Calculated properties

When TaSbS2 (P-6m2) is calculated with DFT (PBE), the average volume per atom is 21.1 Å³/atom.
When GaB2N2P (I-4m2) (under biaxial strain of +2.4% in the (001) plane) is calculated with DFT (PBEsol), the average volume per atom is 9.9 Å³/atom.
Measurements on SiC (P63mc) find a volume of 10.34 Å³/atom (diffraction). When 2H-carborundum is calculated with PET-OMAD-S (machine-learned potential), the average volume per atom is 10.4 Å³/atom.
We ran DFT (PBEsol) on ordered Ga0.75Al0.25N (P3m1) and found that its average volume per atom is 11.1 Å³/atom.
When zincblende beryllium telluride is calculated with DFT (PBEsol), the average volume per atom is 22.0 Å³/atom.
As measured, La2O2S (P-3m1) has a volume of 19.70 Å³/atom (diffraction). When hexagonal La2O2S (P-3m1) is calculated with PBE+D3(BJ), the average volume per atom is 19.6 Å³/atom.
When TaP (I41md) (at 8 GPa) is calculated with DFT (PBEsol), the average volume per atom is 15.0 Å³/atom.
As measured, TaSi2 (P6222) has a volume of 14.47 Å³/atom (diffraction). When C40 tantalum disilicide (P6222) is calculated with DFT (PBEsol), the average volume per atom is 14.3 Å³/atom.
When CaZn3O4 (P-43m) is calculated with DFT (PBE), the average volume per atom is 13.6 Å³/atom.
When antifluorite dirubidium telluride (-1% axial strain in the [001] direction) is calculated with DFT (PBE), the average volume per atom is 52.7 Å³/atom.
We ran DFT-LDA on ordered Mg0.5Zn0.5Te (P-4m2) and found that its average volume per atom is 29.7 Å³/atom.
When Ti2InC MAX phase (under biaxial strain of -1% in the (0001) plane) is calculated with DFT (r2SCAN), the average volume per atom is 14.8 Å³/atom.
We ran DFT (PBEsol) on InVNAs (P3m1) (remark: doubtful) and found that its average volume per atom is 16.7 Å³/atom.
In the lab, ZnS (F-43m) shows a volume of 19.09 Å³/atom (diffraction). We ran PET-OMat-S (machine-learned potential) on sphalerite (zinc monosulfide) and found that its average volume per atom is 20.2 Å³/atom.
When ordered Sn0.25Si0.75 (P3m1) is calculated with revTPSS, the average volume per atom is 23.5 Å³/atom.
In experiments on unstrained TaB2 (P6/mmm), the volume is 8.81 Å³/atom (diffraction). When AlB2-type tantalum diboride (P6/mmm) (under biaxial strain of -1% in the (11-20) plane) is calculated with PET-MAD-S 1.6 (machine-learned potential), the average volume per atom is 9.0 Å³/atom.
We ran PET-OMAD-S (machine-learned potential) on InAlNSb (P3m1) and found that its average volume per atom is 21.4 Å³/atom.
Experimentally, ScS (Fm-3m) has a volume of 17.23 Å³/atom (diffraction). When rocksalt scandium monosulphide (Fm-3m) is calculated with TPSS, the average volume per atom is 17.7 Å³/atom.
We ran r²SCAN+D3(BJ) on magnesium germanium nitride (P3m1) (under biaxial strain of -0.75% in the (0001) plane) and found that its average volume per atom is 11.7 Å³/atom.
Experimentally, KCl (Fm-3m) has a volume of 31.15 Å³/atom (diffraction). When rock-salt KCl (Fm-3m) is calculated with DFT (PBEsol), the average volume per atom is 30.1 Å³/atom.
When Pt3Ni2 (P-3m1) is calculated with PET-OMAD-S (machine-learned potential), the average volume per atom is 14.2 Å³/atom.
When Mg3Sb2 (P-3m1) is measured, the volume is 26.18 Å³/atom (diffraction). We ran DFT (PBEsol) on α-trimagnesium diantimonide and found that its average volume per atom is 25.8 Å³/atom.
As measured, BaF2 (Fm-3m) at ambient pressure has a volume of 19.86 Å³/atom (diffraction). When fluorite-type barium difluoride (at 2.5 GPa) is calculated with DFT (PBE), the average volume per atom is 20.1 Å³/atom.
Experimentally, unstrained YS (Fm-3m) has a volume of 20.65 Å³/atom (diffraction). We ran DFT (r2SCAN) on NaCl-type yttrium monosulphide (-1% axial strain in the [110] direction) and found that its average volume per atom is 21.0 Å³/atom.